Computed values

| formula | space group | case | lab value | theory | remark | result |
|---|---|---|---|---|---|---|
| Ta3Al5 | Cmmm | - | - | HSE06 hybrid DFT | - | average DOS within approximately ±0.2 eV of the Fermi level 0.374 states/eV per atom |
| ordered SbScSe0.5S1.5Te | Cm | - | - | AK13 | - | electron effective mass 0.92 m₀ |
| LuFeO3 | R-3c | - | LuFeO3 (P63cm): ordered moment = 2.84 μB (for Fe, 6 K, neutron diffraction) | DFT (PBEsol) | - | average DOS within approximately ±0.4 eV of the Fermi level 0.665 states/eV per atom; DOS spin polarization near E_F -54.80 %; largest local magnetic moment (spin contribution) 2.056 μ_B |
| MgAl2Se4 | I-42m | - | - | r2SCAN+D3(BJ) | - | theoretical band-gap energy 2.69 eV |
| ordered Sn0.5Ge3.5C | I-4m2 | (100) in-plane biaxial strain of +2% | - | r2SCAN meta-GGA | without LO-TO splitting | highest Γ-point phonon frequency 501 cm^-1 |
| ordered P2Se0.25S0.75 | P1 | - | - | rVV10 | - | theoretical band-gap energy 0.26 eV |
| In3Ga3Se2STe3 | P1 | - | - | rVV10 | - | VRH shear modulus G 13.18 GPa; Young's modulus E in the Hill approximation 33.23 GPa; highest phonon frequency at q = 0 for the cell used in the calculation 270.1 cm^-1; mixing energy relative to InGaSeTe and InGaSTe in the Cm structure -0.079 meV/atom; ν_H 0.260 |
| karrooite (MgTi2O5) | Cmcm | - | - | PBEsol+DMFT | - | maximum PM-phase persistent d-shell moment 0.045 μ_B; largest instantaneous d-shell magnetic moment 1.166 μ_B |
| Bi3AsSe6 | R3m | (0001) in-plane biaxial strain of +1% | - | r2SCAN+D3(BJ) | - | ε_zz (z normal to the (0001) plane) -1.079 % |
| LiNbS3 | R3c | - | - | MS2 | - | hole effective mass (harmonic mean over directions) 0.791 m₀ |
| SrAlB2O6 | R-3 | at the lattice parameters of SrInB2O6 | - | DFT (PBEsol) | - | average DOS within approximately ±0.2 eV of the Fermi level 0.573 states/eV per atom |
| VTa2Mo | P4/mmm | - | - | PET-MAD-S 1.6 (machine-learned potential) | - | VRH shear modulus G 60.48 GPa; Young's modulus E in the Hill approximation 161.6 GPa; elastic stiffness coefficient c11 249.3 GPa; elastic stiffness coefficient c12 116.0 GPa; elastic stiffness coefficient c13 127.7 GPa; elastic stiffness coefficient c33 238.6 GPa |